Calculated properties

rhombohedral Cd1 Hg1 S1 Se1 (space group R3m) ((0001)-plane biaxial strain: -2%) was studied in PBEsol (remark: without LO-TO splitting), where its highest optical phonon frequency at Γ equals 264 cm-1. hexagonal C1 Si1 (space group P-6m2) was studied in LAK (remark: doubtful: it includes the strain energy of another functional's geometry), where its formation enthalpy equals 1.27 eV atom⁻¹. Experiment gives C1 Si1 (3C, F-43m) a formation enthalpy of -62.7 kJ/mol (298 K). Within GW (G₀W₀@PBE), tetragonal Ba2 O6 Sn1 Zr1 (space group P4/mmm) is found to have a calculated VBM–CBM gap of 5.08 eV. Experiment gives BaZr0.5Sn0.5O3 (alloy, Pm-3m) a band gap of 4.2 eV (UV-vis diffuse reflectance at room temperature). rhombohedral KNbO3 (space group R3m) (-0.8% uniaxial strain along [11-20]) was studied in PET-OMAD-S (machine-learned potential), where its strain energy per atom equals 0.351 meV per atom and its uniaxial tensile stress (negative in compression) equals -1.080 GPa. rhombohedral Li1 Na1 O6 Ta2 (space group R3) was studied in PBEsol, where its crystal density equals 7.149 g/cm^3, its mean nearest-neighbour distance equals 1.992 Å, its lattice parameter a equals 5.345 Å, its lattice parameter c equals 13.74 Å and its ⟨d_NN⟩ (Na site, 12-fold coordination) equals 2.758 Å. Within SevenNet-0 (machine-learned potential), orthorhombic Cd3 Cu4 O7 (space group Imm2) is found to have a formation enthalpy of -0.69 eV atom⁻¹. RhCo3 (space group Cmmm) was studied in PBE, where its density of states within about 0.2 eV of the Fermi energy equals 1.323 states/eV per atom, its mean carrier speed at the Fermi energy equals 2.838 10⁵ m/s, its spin polarization near E_F equals -57.83 % and its largest single-site spin moment (m_max) equals 1.846 μ_B. Within MACE-MPA-0+D3(BJ) (machine-learned potential), BeCd2HgSe4 (space group Pmm2) is found to have a G_VRH of 16.42 GPa and a Hill Young's modulus E_H of 44.64 GPa. Within rev-vdW-DF2, trigonal Mo1 S3 Se1 W1 (space group P3m1) (at 3 GPa) is found to have a V/N of 17.7 Å³ per atom. hexagonal Hf1 Zr1 (space group P-6m2) was studied in LDA (remark: doubtful: it includes the strain energy of another functional's geometry), where its formation enthalpy equals 0.00 eV atom⁻¹. Within r2SCAN+rVV10, Si2CGe (space group R3m) is found to have a total DOS at the Fermi energy of 0.166 states/eV per atom and a mean carrier speed at the Fermi energy of 6.700 10⁵ m/s. 3C-GaP (same cell size and shape as AlP) was studied in GW (G₀W₀@PBE), where its calculated minimum direct energy gap equals 2.411 eV. Measurements on unstrained GaP (F-43m) find a smallest direct gap of 2.77 eV (E0 transition).